Simulation summary

Formula & Space group & Case & Theory & Remark & Result & experimental value \\
\hline
LuNbO$_4$ & P2$_1$/c & - & r2SCAN+D3(BJ)-ATM & - & calculated minimum direct energy gap 2.522 eV & - \\
BaYSb & P4/nmm & - & PET-OMat-S (machine-learned potential) & - & volume 36.6 Å3/atom & - \\
Ca$_2$RhCuGa & Imm2 & - & LDA (VWN) & - & electronic density of states near the Fermi level (within about 0.2 eV) 0.501 states/eV per atom & - \\
Pb$_3$S$_2$Se & C2/c & - & PET-OMat-S (machine-learned potential) & - & E$_f$ -0.55 eV atom⁻¹ & - \\
La$_3$AlS & Pm$\bar{3}$m & - & r2SCAN meta-GGA & without LO-TO splitting & top zone-centre optical mode 360 cm⁻¹ & - \\
B2 CoGa & - & - & PET-OMat-S (machine-learned potential) & without LO-TO splitting & top zone-centre optical mode 227 cm⁻¹ & - \\
BGa3P3Sb & P3m1 & - & r2SCAN meta-GGA & - & density ρ 4.523 g cm⁻³; mean NN distance 2.263 angstrom; length of lattice vector a 3.797 angstrom; c 12.78 angstrom; mean distance d$_{avg}$ of the 4 nearest atoms from the B site 2.201 angstrom & - \\
W2SiGe3 & Amm2 & - & SCAN & - & electronic density of states near the Fermi level (within about 0.2 eV) 0.138 states/eV per atom & - \\
SrCoO$_6$Br & P312 & under uniaxial strain of -0.5% in the [0001] direction & PET-MAD-S 1.6+D3(BJ) (machine-learned potential) & - & volume 12.2 Å3/atom & - \\
HfNb$_2$VC$_4$ & I4/mmm & - & DFT (PBEsol) & - & calculated bandgap 0.00 eV & - \\
Ge$_3$Sn$_2$SeTe$_4$ & I4mm & - & HSE06 hybrid DFT & - & calculated minimum direct energy gap 0.320 eV & - \\
BiInS$_3$ & Cmc2$_1$ & - & HSE06+D3(BJ) & - & calculated bandgap 2.29 eV & BiInS3 (Pnma): band gap 1.3 eV (film, 500 nm, optical absorption) \\
Mo2CuAl9 & P312 & - & DFT (PBEsol) & doubtful & ρ$_{ph}$(300 K) in the ab plane 209.0 μΩ cm; ρ$_c$ (phonon-limited, 300 K) 181.8 μΩ cm; electron-phonon mass enhancement parameter λ 2.121; electronic mean free path ℓ at room temperature 2.587 nm & - \\
CaMgTl$_2$Cl$_6$ & R$\bar{3}$ & - & r2SCAN meta-GGA & without LO-TO splitting & top zone-centre optical mode 278 cm⁻¹ & - \\
alpha-Bi$_2$SeO$_5$ & Aem2 & -0.8% equibiaxial strain in (100) & rVV10 & - & lowest q = 0 optical phonon frequency ν$_{opt}$ (minus sign if imaginary) 19.42 cm⁻¹ & - \\
Ag$_3$NbSeTe$_3$ & R3m & - & DFT (PBEsol) & - & elastic constant C$_{13}$ 18.45 GPa; elastic constant C$_{33}$ 40.04 GPa; elastic constant C$_{44}$ 15.48 GPa; ν$_{VRH}$ 0.284; polycrystalline longitudinal sound velocity 2.611 km s⁻¹; polycrystalline transverse sound velocity 1.433 km s⁻¹ & - \\